Calculated properties

r²SCAN run on MnNi4Al (Cmcm) finished: crystal density = 7.75 g/cm3, energy above the lowest-energy combination of other phases = 25 meV/atom, cohesive energy per atom = 4.59 eV atom⁻¹, Fermi-level density of states = 0.44 per eV per atom
PBE run on yttrium monofluoride (P-3m1) finished: highest magnetic moment on any atom = 0.18 μ_B, magnetic polarization J = 0.00 T, modulus of the electron spin polarization P(EF) = 0.0 %, ferromagnetic stabilization energy relative to the lowest competing magnetic order = -4 meV per magnetic atom
r2SCAN with independent particles and G0W0's gap, at long wavelengths run on RbNa2BO3 (Pmmn), gap: G0W0, wavelength: 589, thickness: 500 finished: static refractive index in the independent-particle approximation = 1.52, long-wavelength birefringence in the independent-particle approximation = 0.032
r²SCAN run on NiRhAl4 (Pmn2_1) finished: formation energy per atom = -0.68 eV atom⁻¹
PBEsol run on In2Sn7 (R-3m), compare: mixture finished: GGA-PBEsol atomic volume = 26.53 Å3/atom, PBEsol formation enthalpy ΔHf at 0 K = 0.001 eV atom⁻¹
HSE06 run on CsK2FeH6 (I4/mmm) finished: calculated minimum direct energy gap = 3.08 eV
r2SCAN+U run on CoScAlO4 (R3m) finished: volume per atom = 10.8 Å3/atom
PBE run on NiNbF6 (R-3) finished: volume per atom = 14.8 Å3/atom
r²SCAN run on ThRhAs (F-43m) finished: formation energy per atom = -1.18 eV atom⁻¹
r²SCAN run on ScRu2Be (Fm-3m) finished: volume per atom = 13.5 Å3/atom
r2SCAN+U+rVV10 run on VIBr2 (P-1) finished: calculated Eg = 1.16 eV
r²SCAN run on YFeSi (P4/nmm), spin polarisation off finished: volume per atom = 17.6 Å3/atom
PBE run on Li2B2H7(BH4) (P1) finished: volume per atom = 10.8 Å3/atom
r2SCAN+U run on MnCrO4 (P1) finished: crystal density = 4.94 g/cm3, energy above the lowest-energy combination of other phases = 53 meV/atom
r2SCAN+U run on Li3Ag2FeCl8 (C2/m) finished: highest magnetic moment on any atom = 4.03 μ_B, magnetic polarization J = 0.00 T, ferromagnetic stabilization energy relative to the lowest competing magnetic order = -31 meV per magnetic atom
HSEsol run on ordered Li2Ba0.5Ca0.5Te2 (P2/m) finished: formation energy per atom = -1.46 eV atom⁻¹
r2SCANh run on RbLi3TiS4 (P2) finished: volume per atom = 25.9 Å3/atom
DD-r2SCANH with spin-orbit coupling run on lead tetroxide (C2/m) finished: calculated Eg = 2.48 eV; vs measured: Pb3O4 (P42/mbc): band gap = 2.1 eV (powder, optical)
r²SCAN run on platinum(II) fluoride (Pbca) finished: crystal density = 9.69 g/cm3, energy above the lowest-energy combination of other phases = 324 meV/atom, cohesive energy per atom = 3.36 eV atom⁻¹
r2SCAN+rVV10 run on Cd3Si13P12Cl10 (P31m) finished: K0 = 27 GPa
the Bethe-Salpeter equation (on r2SCAN's bands) run on Fr3Bi2Cl9 (R3m), gap: HSE06 finished: Eb^BSE (lowest singlet exciton) = 1.062 eV, first bright exciton energy above S1 = 150 meV, total oscillator strength f_tot of the first bright exciton = 0.48 per nm³, polarization-maximized oscillator strength of the lowest bright excitonic transition = 0.7 per nm³, ΔEST = 784.3 meV
r²SCAN run on NiPdF6 (R-3) finished: formation energy per atom = -1.79 eV atom⁻¹
r²SCAN run on Ta4VN5 (P6_3/mmc) finished: highest magnetic moment on any atom = 1.46 μ_B, magnetic polarization J = 0.00 T, modulus of the electron spin polarization P(EF) = 0.0 %, ferromagnetic stabilization energy relative to the lowest competing magnetic order = -114.3 meV per magnetic atom
r2SCANh run on Ba2(SO3)(SO4) (P2_1/m) finished: net spin moment = 0.00 μB/atom